At the DFT-r2SCAN level, Ca2RhAl3 (P63/mmc) shows an E_f of -0.61 eV/atom. According to DFT-HSE06, triclinic N₂O₄IF₅ (P1̄, No. 2) has a computed min. direct gap of 3.29 eV, a bandgap calculated with spin–orbit coupling (SOC) of 3.25 eV and a computed SOC-corrected minimum direct gap of 3.28 eV. At the DFT-r2SCAN level, La2Au3Al (Fmmm) shows a 400–700 nm absorption cross section per volume of a sphere in water in the small-particle limit of 31 μm²/μm³ and a 700–1350 nm absorption cross section per volume of a sphere in water in the small-particle limit of 5.2 μm²/μm³. At the DFT-r2SCAN level, tetragonal PtNi₉V₂ (P4/mmm, No. 123) shows a volume per atom of 11.2 A^3/atom. According to DFT-r2SCAN, hexagonal Cu₆RhLi (P6̄m2, No. 187) has a Rh-4d N(EF) per eV per Rh atom of 0.87 and a Cu-3d N(EF) per eV per Cu atom of 0.17. At the DFT-HSE06 level, rhombohedral NbCs₃PoS₃ (R3m, No. 160) shows a computed min. direct gap of 2.97 eV, a bandgap calculated with spin–orbit coupling (SOC) of 2.40 eV and a computed SOC-corrected minimum direct gap of 2.49 eV. At the DFT-r2SCAN level, Ni6SiTe2 (I4mm) shows a magnetic moment of 0.02 Bohr magnetons per atom. At the DFT-r2SCAN level, orthorhombic Ir₅RuSc₆ (Cmmm, No. 65) shows a ρ × λ (worst axis) of 19.5 ×10⁻¹⁶ Ω m². According to DFT-r2SCAN, SrNiSi (P213) has an absolute value of eQV_zz/h at the nickel nucleus of 3.78 MHz, a Ni NQR frequency ν_NQR (highest line) of 1.89 MHz, a principal EFG component Vzz at the Si site of 4.38 ×10²¹ V/m² and a η of the EFG at Si of 0.00. According to DFT-r2SCAN, D023 ZnCu₃ has a density of states at the Fermi energy of 0.24 per eV per atom. At the r2SCAN+rVV10 level, orthorhombic ScSr₂P₂ (Ibam, No. 72) shows a density of states at the Fermi energy of 0.29 per eV per atom. According to GW (G₀W₀@r2SCAN), orthorhombic TaLaON₂ (Fmmm, No. 69) has a computed min. direct gap of 1.63 eV, a quasiparticle weight at the valence band maximum of 0.75, a Z factor at the conduction band edge of 0.79, a bandgap calculated with spin–orbit coupling (SOC) of 1.56 eV and a computed SOC-corrected minimum direct gap of 1.59 eV. In experiments on TaLaON2 (alloy, Imma), the band gap is 2.0 eV (optical measurement). In experiments on TaLaON2 (perovskite), the optical gap is 2.0 eV (powder, from absorption onset wavelength, diffuse reflectance). At the r2SCAN+rVV10 level, triclinic C₁₂H₂₆Br₂CaN₆O₈ (P1̄, No. 2) shows a ΔE_hull of 115 meV per atom, an E_coh of 4.44 eV/atom and a mass per unit volume of 1.81 g cm⁻³. At the DFT-r2SCAN level, the 193Ir Mössbauer spectrum of LiAcIr2Ga2 (P-3m1) shows an Ir Mössbauer isomer shift with respect to iridium metal of 1.27 mm/s. According to r2SCAN+U, trigonal WCs₂F₆ (P3̄m1, No. 164) has a minimum W–F interatomic distance of 1.98 angstrom and a minimum Cs–F interatomic distance of 3.13 angstrom. At the DFT-r2SCAN level, tetragonal Al₂ScY (P4/mmm, No. 123) shows an ε′(633 nm) of -2.3 and an imaginary part of the relative permittivity at 633 nm of 30.